| compound | symmetry | case | method | result | experimental value |
|---|---|---|---|---|---|
| TiAl | P-6m2 | 3 + 3 superlattice | DFT-LDA | calculated band gap 0.00 eV | TiAl (P4/mmm): band gap = 0 eV (metallic, no gap) |
| orthorhombic Al2BP3 | Imm2 | - | DFT (PBEsol) | volume 17.1 Å³/atom | - |
| trigonal WTaCSi | P3m1 | - | PET-MAD-S 1.6 (machine-learned potential) | elastic constant C44 188.4 GPa; Poisson's ratio (Hill average) 0.245; longitudinal speed of sound in a polycrystal 5.742 km/s; transverse speed of sound in a polycrystal 3.335 km/s; elastic Debye temperature 467.7 K | - |
| delafossite CuAlO2 | R-3m | - | PET-OMAD-S (machine-learned potential) | volume 9.9 Å³/atom | volume = 10.04 Å³/atom (diffraction) |